Co4Ni intermetallic (#71), (100) in-plane biaxial strain of +1.6% by DFT (r2SCAN) => volume 11 Å³/atom
Ru4RhNi intermetallic (#156), under 2.5 GPa pressure by DFT (r2SCAN) => volume 13 Å³/atom
Rb3MnH6 (Fm-3m) by DFT (r2SCAN) => volume 16 Å³/atom
Al2 Mg3 O8 Si1 (#8), (010) in-plane biaxial strain of -0.5% by PET-MAD-S 1.6+D3(BJ) (machine-learned potential) => volume 10 Å³/atom
CsK2I3 (P-3m1) by hybrid DFT (HSE06) => volume 50 Å³/atom
Rh2NiAgAl4 (Amm2), at 10 GPa by DFT (PBEsol) => volume 13 Å³/atom
TaRh intermetallic (#51) by DFT (r2SCAN) => volume 16 Å³/atom
B1 C2 Sc2 (#139) by DFT (r2SCAN) => volume 12 Å³/atom
silver(I) arsenate (Ag3AsO4) (#161), +0.5% [11-20] uniaxial strain by DFT (PBEsol) => volume 14 Å³/atom; vs measured: unstrained Ag3AsO4 (P-43n): volume 14.31 Å³/atom (diffraction)
Y2Pt6Al intermetallic (#12), (001) in-plane biaxial strain of +0.75% by DFT (r2SCAN) => volume 18 Å³/atom
Pd4FeNi4 intermetallic (#139) by DFT (r2SCAN) => volume 13 Å³/atom
Ga2 O1 S1 Zr6 (#225) by SevenNet-0 (machine-learned potential) => volume 20 Å³/atom
C4H20B4Cl2N2O6 (#2), +0.8% [010] uniaxial strain by r²SCAN+D3(BJ) => volume 9 Å³/atom
zirconium iridium silicide ZrIr2Si (#63), (010) in-plane biaxial strain of -0.75% by DFT (r2SCAN) => volume 15 Å³/atom
strontium gallium selenide Sr2Ga2Se5 (#46) by PET-OMAD-S (machine-learned potential) => volume 26 Å³/atom
gamma-MoNi3, (001) in-plane biaxial strain of +1.6% by EAM (force field) => volume 12 Å³/atom; vs measured: unstrained MoNi3 (Pmmn): volume 11.90 Å³/atom (diffraction)